Within WC, Mo3Co4Ni5 (P4/mmm) (-2.25% uniaxial strain along [110]) is found to have a theoretical band gap of 0.00 eV. Within DFT (LDA), NaAg2AlCl6 (R3) (+1.6% biaxial strain in the (10-10) plane) is found to have a theoretical band gap of 2.62 eV. Cu3AsS4 (P-43m) was studied in optB88-vdW, where its theoretical band gap equals 0.00 eV. In the lab, Cu3AsS4 (Pmn21) shows a band gap of 1.24 eV. MnPd4Cu3Ni (Fmm2) (at 4 GPa) was studied in DFT-r2SCAN, where its theoretical band gap equals 0.00 eV.